With r2SCAN+rVV10, we obtain for Ta2Cu (P4/mmm) a cell volume per atom of 17.7 A^3/atom. Calculations on trigonal Cd2Ge2Y (P-3m1, #164) with PBE yield a cell volume per atom of 23.7 A^3/atom. With PW91, we obtain for cubic AgCuNiSn (F-43m, #216) ((001) plane strained biaxially by +1.5%) a cell volume per atom of 15.5 A^3/atom. Calculations on tetragonal Ba2O6SnZr (P4/mmm, #123) ([001] axis strained uniaxially by +3%) with r2SCAN yield a cell volume per atom of 14.7 A^3/atom. With PBE+D2, we obtain for bcc Sn a cell volume per atom of 27.6 A^3/atom. Experiment gives Sn (I41/amd) a volume of 27.06 Å³/atom (298 K, diffraction). With PBEsol, we obtain for tetragonal Ge2H6Zn (I4/mmm, #139) a cell volume per atom of 9.2 A^3/atom. With SevenNet-l3i5 (machine-learned potential), we obtain for rhombohedral AlBiO3 (R-3c, #167) a cell volume per atom of 11.0 A^3/atom. Calculations on B2 AuZn (Pm-3m) with BLYP yield a cell volume per atom of 16.6 A^3/atom. Measurements on it find a volume of 15.58 Å³/atom (diffraction). With LDA, we obtain for SrO (P4/nmm) a cell volume per atom of 15.3 A^3/atom. Experimentally, SrO (Fm-3m) has a volume of 17.01 Å³/atom (diffraction). Calculations on AlB3N2As2 (R3m) with GFN1-xTB (tight binding) yield a cell volume per atom of 11.1 A^3/atom. With SevenNet-l3i5 (machine-learned potential), we obtain for C54 Si2Ti (at a pressure of 3 GPa) a cell volume per atom of 13.9 A^3/atom. Experimentally, Si2Ti (Fddd) at ambient pressure has a volume of 14.14 Å³/atom (diffraction). Calculations on monoclinic ordered HfSi0.75Ge0.25 (P2/m, #10) with PBEsol yield a cell volume per atom of 17.5 A^3/atom. With PET-OMAD-S+D3(BJ) (machine-learned potential), we obtain for orthorhombic AlAs3Ba3 (Cmce, #64) a cell volume per atom of 30.5 A^3/atom. Experimentally, it has a volume of 32.33 Å³/atom (200 K, diffraction). With TPSS, we obtain for tetragonal Bi2CaPb (P4/mmm, #123) ([100] axis strained uniaxially by +0.5%) a cell volume per atom of 30.6 A^3/atom. Calculations on trigonal ordered In0.5Ga0.5Sb (P3m1, #156) with PBEsol yield a cell volume per atom of 31.6 A^3/atom. With PBE, we obtain for monoclinic HfO5W (Pm, #6) a cell volume per atom of 14.0 A^3/atom. With SCAN, we obtain for rhombohedral C7NbTa6 (R-3m, #166) a cell volume per atom of 11.0 A^3/atom. Calculations on rhombohedral AsIn2N (R3m, #160) ((11-20) plane strained biaxially by +0.5%) with PBE yield a cell volume per atom of 22.4 A^3/atom. With SevenNet-l3i5 (machine-learned potential), we obtain for tetragonal HfMnO6Sr2 (P4/mmm, #123) (remark: not the ground state) a cell volume per atom of 13.1 A^3/atom. Calculations on MnFe2Pd3 (P4/mmm) with PET-OMat-S (machine-learned potential) yield a cell volume per atom of 14.2 A^3/atom. With optB88-vdW, we obtain for rhombohedral B2NP (R3m, #160) a cell volume per atom of 8.9 A^3/atom. With PET-OMAD-S+D3(BJ) (machine-learned potential), we obtain for trigonal CdIMgP (P3m1, #156) a cell volume per atom of 28.8 A^3/atom. With BLYP, we obtain for monoclinic GeN2OSi (Cc, #9) ([010] axis strained uniaxially by +1%) a cell volume per atom of 13.6 A^3/atom. With PBE, we obtain for tetragonal ordered CuGa0.5Al0.5S2 (I-4, #82) a cell volume per atom of 19.0 A^3/atom.